Calculated properties

Q: What does PBE+U give for EuAsP9 (space group Cmc21)?
A: The largest local magnetic moment (spin contribution) is 6.740 μ_B.

Task: estimate the EAM (force field) result for Ta4 W3 (space group R-3m) (remark: doubtful: it relaxed to a cell whose proportions differ from the given one's by over 8%).
Answer: mean atomic volume 17.6 Å³/atom

Q: What does LAK give for Ge1 Pt1 Si1 Ti1 (space group Pmc21) (+4.5% biaxial strain in the (001) plane)?
A: The mean atomic volume is 17.2 Å³/atom.

Q: What does MS2 give for γ-GaSe?
A: The theoretical energy band gap is 1.25 eV.
As measured, it has a band gap of 2.1 eV (Photoluminescence).

Task: estimate the DFT (LDA) result for Pb1 Se1 Te1 Zn1 (space group P3m1).
Answer: ΔEf -0.29 eV/atom

Q: What does PET-MAD-S 1.6+D3(BJ) (machine-learned potential) give for CuSbPCl (space group P3m1) (-0.75% biaxial strain in the (0001) plane)?
A: The E_strained − E_unstrained is 0.657 meV per atom and the mean in-plane normal stress in the tension-positive convention is -0.685 GPa.

Q: What does EAM (force field) give for Al1 Ti1 Zr2 (space group R-3m)?
A: The mean atomic volume is 20.5 Å³/atom.

Task: estimate the DFT-PBE result for Al2 Ba1 (space group Fd-3m).
Answer: density of electronic states g(E) within roughly 0.2 eV on either side of the Fermi level 0.570 states/eV per atom, Hill shear modulus 31.40 GPa, Hill-averaged Young's modulus 75.55 GPa, elastic stiffness c11 82.34 GPa, elastic stiffness c12 22.40 GPa and elastic stiffness c44 32.40 GPa

Q: What does PET-OMat-S (machine-learned potential) give for Fe1 Hf1 Sc2 (space group P4/mmm)?
A: The Hill shear modulus is 31.52 GPa, the Hill-averaged Young's modulus is 83.79 GPa, the elastic stiffness c11 is 149.9 GPa, the elastic stiffness c12 is 54.41 GPa, the elastic stiffness c13 is 55.78 GPa and the elastic stiffness c33 is 110.8 GPa.

Q: What does DFT (LDA) give for Al4 As7 Ga3 (space group R3m) (R3m order with 29% unlike pairs) (remark: doubtful: it includes the strain energy of another functional's geometry)?
A: The energy relative to the R3m ordering with 14% unlike pairs is 0.833 meV per atom.

Q: What does DFT-PBE give for ordered GaTe0.5Se0.5 (space group P42/mcm)?
A: The crystal density is 5.460 g/cm^3, the average nearest-neighbor distance is 2.741 Å, the lattice parameter along the a axis is 8.048 Å and the c-axis lattice parameter is 6.499 Å.

Task: estimate the DFT-r2SCAN result for a sheet of HfSnS4.
Answer: ionization potential 6.95 eV

Q: What does PET-OMat-S (machine-learned potential) give for Mo1 O8 Ti1 W1 Zr1 (space group Pm) (remark: doubtful: it relaxed to a cell whose proportions differ from the given one's by over 8%; without LO-TO splitting)?
A: The ω_max(Γ) is 786 cm^-1.

Q: What does DFT-PBE give for cubic BaPbO3?
A: The density of electronic states g(E) within roughly 0.2 eV on either side of the Fermi level is 0.123 states/eV per atom.

Task: estimate the PET-OMat-S (machine-learned potential) result for Co1 La2 O6 Zr1 (space group P4/mmm).
Answer: mean atomic volume 13.3 Å³/atom

Task: estimate the DFT-PBE result for Mg1 Ni1 Tm4 (space group F-43m).
Answer: ΔEf -0.22 eV/atom